Simulation summary

| compound | space group | system | experimental value | functional | compression modulus [GPa] |
|---|---|---|---|---|---|
| WIr3O8 | R-3 | - | - | PET-MAD-S 1.6 (machine-learned potential) | 260 |
| ordered Sn0.1Ge0.2Si0.7 | R3m | - | - | DFT (PBEsol) | 79 |
| Ga4B3P7 | R3m | - | - | DFT (PBEsol) | 106 |
| GaAlBi2 | I-42d | - | - | PET-OMat-S (machine-learned potential) | 35 |
| potassium silver titanium fluoride KAgTiF6 | P312 | - | - | BLYP | 26 |
| intermetallic Mn5Al2 | R-3m | - | - | SevenNet-0 (machine-learned potential) | 122 |
| intermetallic MgZr3Ti2 | P4/mmm | - | - | PET-OMat-S (machine-learned potential) | 71 |
| magnesite (MgCO3) | - | P = 5 GPa | MgCO3 (R-3c) at ambient pressure: bulk modulus 114 GPa (Voigt-Reuss-Hill average of ultrasonic constants) | DFT (PBEsol) | 137 |
| ordered Ga0.2Al0.8As | I-4 | - | - | PET-MAD-S 1.6 (machine-learned potential) | 67 |
| ordered Cd0.25Hg0.75Te0.25S0.25Se0.5 | Amm2 | - | - | SevenNet-0 (machine-learned potential) | 40 |
| sodium aluminum selenide NaAlSe2 | R-3m | - | - | PBEsol+D3 | 54 |
| ordered GdMnSi2.5Ge0.5 | Amm2 | - | - | DFT (PBEsol) | 117 |
| ordered IrPTe0.75S0.25 | R3 | - | - | DFT (PBEsol) | 180 |
| Cu2HgSnSe2Te2 | Fmm2 | - | - | PET-OMat-S (machine-learned potential) | 47 |
| intermetallic Mo5Pt3 | Cmmm | - | - | DFT (PBEsol) | 296 |
| ordered LiBa0.5Ca0.5P | P-3m1 | - | - | DFT (PBEsol) | 48 |